Simulation summary

| compound | symmetry | system | functional | remark | result | experimental value |
|---|---|---|---|---|---|---|
| NiCu3 | Cmmm | +2.4% biaxial strain in the (100) plane, other dimensions held | DFT (PBE) | - | mean density of states in a window of roughly ±0.2 eV centred on E_F 0.541 states/eV per atom; average electron speed at the Fermi level 4.717 10⁵ m/s; strain energy E_s 13.02 meV/atom; average in-plane normal stress (+ tensile, − compressive) 7.395 GPa | - |
| YGaAl4N6 | Cm | (001) biaxial strain, ε_∥ = +1%, ε_⊥ = 0 | PBE0@PBE | - | computed lowest direct bandgap 4.613 eV | - |
| ordered GaP0.75As0.25 | Amm2 | +2.25% uniaxial strain parallel to [100] | GW (G0W0@PBE) | - | computed lowest direct bandgap 1.764 eV | - |
| rock-salt SrS | Fm-3m | +3% uniaxial strain along [001], other dimensions held | LAK | doubtful | effective mass of electrons 0.45 m0 | - |
| L12 SnPt3 | - | - | DFT (PBEsol) | - | density ρ 18.18 g/cc; ⟨d_NN⟩ 2.833 angstrom; unit-cell edge length a 4.006 angstrom; mean bond length between the Sn site and its 12 nearest neighbours 2.833 angstrom | a = 4 Å (L1_2) |
| zinc-blende Si0.5Ge0.5 | - | (110) biaxial strain, ε_∥ = +2.4%, ε_⊥ = 0 | Tersoff (force field) | - | lowest zone-center optical phonon frequency (negative if imaginary) 414.1 1/cm | - |
| Ge2ZrSnO6 | P4/mmm | - | SevenNet-l3i5 (machine-learned potential) | - | G_VRH 55.11 GPa; Young's modulus E in the Hill approximation 148.9 GPa; stiffness matrix element C11 247.4 GPa; stiffness matrix element C12 169.4 GPa; stiffness matrix element C13 94.78 GPa; stiffness matrix element C33 285.7 GPa | - |
| layered perovskite Sr2Nb2O7 | Cmc2_1 | - | r2SCAN meta-GGA | - | maximum first-shell bond length around niobium 2.319 angstrom | - |
| tetragonal BaTiO3 | P4mm | +0.5% uniaxial strain parallel to [100] | DFT (PBE) | - | strain energy E_s 0.189 meV/atom; uniaxial stress (tension positive) 0.895 GPa | - |
| NiCu2Zn | P4/mmm | P = 4 GPa | DFT (PBE) | - | V/N 11.7 Å^3/atom | NiCu2Zn (P4/mmm) at ambient pressure: volume 12.01 Å³/atom (diffraction) |
| ZrNbCl6 | Fm-3m | - | RPBE | - | V/N 30.6 Å^3/atom | - |
| Al6Sb5As | Pm | -1.5% uniaxial strain parallel to [100] | HSE06@PBE | - | computed lowest direct bandgap 1.248 eV | - |
| InAlO3 | R32 | - | r2SCAN meta-GGA | - | effective mass of electrons 0.29 m0 | - |
| K4PbCTe | R3m | - | DFT (PBE) | - | unit-cell edge length a 5.598 angstrom; cell parameter along the c axis 34.32 angstrom; density ρ 2.692 g/cc; ⟨d_NN⟩ 2.992 angstrom | - |
| HfMoN2 | P4/mmm | - | DFT-LDA | - | ΔE_f -1.32 eV per atom | - |
| GeSe | - | 2D sheet, -0.5% equibiaxial in-plane strain | HSE06 hybrid DFT | - | computed bandgap energy 3.05 eV | - |
| MgBrI | P3m1 | -1.6% uniaxial strain parallel to [11-20] | PET-MAD-S 1.6+D3(BJ) (machine-learned potential) | - | lowest zone-center optical phonon frequency (negative if imaginary) 80.06 1/cm | - |
| Na2Li4MnO5 | I4mm | - | r2SCAN meta-GGA | - | maximum atom-resolved spin moment 2.830 Bohr magnetons | - |
| ordered CuS0.5Se0.5 | P3m1 | -3% equibiaxial strain in (100) | DFT (PBEsol) | - | mean density of states in a window of roughly ±0.4 eV centred on E_F 0.335 states/eV per atom; strain energy E_s 9.222 meV/atom; average in-plane normal stress (+ tensile, − compressive) -2.803 GPa | - |
| EuSnN2 | P3m1 | - | DFT (PBEsol) | - | V/N 17.6 Å^3/atom | - |
| BiTaS2 | R-3m | - | PW91 | - | mean density of states in a window of roughly ±0.2 eV centred on E_F 0.646 states/eV per atom; average electron speed at the Fermi level 4.284 10⁵ m/s | - |
| YSc6AlN8 | Pmm2 | - | DFT (PBE) | - | maximum first-shell bond length around yttrium 2.363 angstrom | - |
| CaCdF4 | P4/mmm | +0.8% biaxial strain in the (100) plane | MS2 | - | computed lowest direct bandgap 4.488 eV | - |
| 3R-WS2 | R3m | - | GFN1-xTB (tight binding) | - | G_VRH 38.52 GPa; Young's modulus E in the Hill approximation 95.81 GPa; stiffness matrix element C11 207.3 GPa; stiffness matrix element C12 39.98 GPa; stiffness matrix element C13 15.40 GPa | WS2 (P63/mmc): Young's modulus 302.4 GPa (monolayer) |
| PbSi5C6 | P3m1 | - | LAK | - | hole conductivity effective mass (directional harmonic mean) 0.641 m0 | - |
| Cs4MgAs2Cl12 | R-3m | (10-10) biaxial strain, ε_∥ = +1%, ε_⊥ = 0 | DFT (PBEsol) | doubtful | effective mass of electrons 0.55 m0 | - |
| TiSiC2 | P3m1 | P3m1 order with 12% unlike pairs | PET-OMat-S (machine-learned potential) | - | energy relative to the ordered P63mc structure -89.68 meV/atom | - |
| B6P5N | Cm | +1.5% shear strain between [100] and [010] | PET-OMAD-S+D3(BJ) (machine-learned potential) | - | strain energy E_s 1.224 meV/atom; τ_shear 2.526 GPa | - |
| HfV2TiSi8 | Cm | - | DFT (PBEsol) | - | ΔE_f -0.50 eV per atom | - |
| GeSi2O6 | C2/c | - | r2SCAN meta-GGA | - | V/N 10.9 Å^3/atom | - |
| Ca2BiTaO6 | Pmm2 | - | DFT (PBEsol) | - | computed lowest direct bandgap 1.863 eV | - |
| Ta3Mo2C5 | Immm | - | DFT (PBE) | - | ΔE_f -0.35 eV per atom | - |